First-principles data

## NaTlBa2Br6 (R3)
r2SCAN-L results
volume: 39 Å³/atom

## tetragonal ordered PbS₀.₅Se₀.₅ (I4₁/amd, No. 141), under 2 GPa
r2SCAN-L results
volume: 27 Å³/atom

## InNbO4 (Pnc2), -2.4% biaxial strain in the (001) plane
DFT-PBEsol results
volume: 12 Å³/atom
lab value: unstrained InNbO4 (P2/c): volume 11.96 Å³/atom (diffraction)

## L12 Pt₃Ag (Pm-3m, No. 221), +2% uniaxial strain parallel to [110]
DFT-r2SCAN results
volume: 16 Å³/atom
lab value: unstrained Pt3Ag (Pm-3m): volume 14.83 Å³/atom (diffraction)

## AgAlS2 (R3m)
PET-MAD-S 1.6 (machine-learned potential) results
volume: 18 Å³/atom
lab value: AgAlS2 (P3m1): volume 18.14 Å³/atom (diffraction)

## rhombohedral ordered GeS₀.₈Se₀.₂ (R-3m, No. 166)
vdW-DF-cx results
volume: 20 Å³/atom

## CMo2 (P-3m1)
BEEF-vdW results
volume: 13 Å³/atom

## orthorhombic InAl₂P₂Sb (Imm2, No. 44)
DFT-PBEsol results
volume: 25 Å³/atom

## trigonal ordered HfS₀.₅Se₀.₅Te (P3m1, No. 156)
r2SCAN+rVV10 results
volume: 27 Å³/atom

## tetragonal Mg₂Pt (I4/mcm, No. 140)
TPSS results
volume: 19 Å³/atom

## trigonal NiPtBi₂ (P-3m1, No. 164)
DFT-PBEsol results
volume: 21 Å³/atom

## tetragonal CoPt₈ (I4/mmm, No. 139), -0.75% equibiaxial strain in (001)
r2SCAN+rVV10 results
volume: 15 Å³/atom

## tetragonal HfTiMoPd (P4mm, No. 99)
DFT-HSE06 results
volume: 17 Å³/atom

## orthorhombic ordered In₀.₅Al₀.₅As₀.₅Sb₀.₅ (P222₁, No. 17)
DFT (LDA) results
volume: 28 Å³/atom

## orthorhombic ordered Mg₀.₇₅Zn₀.₂₅O (Cmmm, No. 65)
DFT-PBEsol results
volume: 9 Å³/atom

## hexagonal LaGeAl (P-6m2, No. 187)
vdW-DF3-opt1 results
volume: 23 Å³/atom
lab value: LaGeAl (I41md): volume 23.23 Å³/atom (diffraction)